Computed values

When Zr4TiMoN6 (space group Amm2, orthorhombic) is calculated with PET-OMat-S (machine-learned potential), the bulk modulus is 241 GPa. When BaPdZn3 (space group Pm-3m) is calculated with MACE-MPA-0 (machine-learned potential), the bulk modulus is 49 GPa. When LuZrSi2 (space group Amm2, orthorhombic) (in the YLuSi2 lattice) is calculated with PET-OMat-S (machine-learned potential), the bulk modulus is 75 GPa. When ScAl3S4F4 (space group P3m1) (on the lattice of Al3GaS4F4) is calculated with HSE06+D3, the bulk modulus is 33 GPa. We ran MACE-MPA-0 (machine-learned potential) on RhCo2Ir9 (space group P4/mmm) and found that its bulk modulus is 360 GPa. When ZrTa2Fe3 (space group P4/mmm, tetragonal) is calculated with PET-OMat-S (machine-learned potential), the bulk modulus is 185 GPa. We ran SevenNet-0 (machine-learned potential) on CuAl2PSe2 (space group I-4m2, tetragonal) and found that its bulk modulus is 70 GPa. We ran PET-OMat-S (machine-learned potential) on VCr5 (space group Cmmm) and found that its bulk modulus is 217 GPa. We ran r2SCAN meta-GGA on Sc3As2Se (space group P-3m1, trigonal) and found that its bulk modulus is 89 GPa. We ran PET-OMat-S (machine-learned potential) on MnCoPt2Ni2 (space group P2, monoclinic) and found that its bulk modulus is 191 GPa. We ran PET-OMat-S (machine-learned potential) on BeHg5Te6 (space group P3m1) and found that its bulk modulus is 35 GPa. We ran DFT (PBEsol) on MoP2 (space group Cmc2_1, orthorhombic) and found that its bulk modulus is 191 GPa. When it is measured, the bulk modulus is 238 GPa (equation-of-state fit to compression data).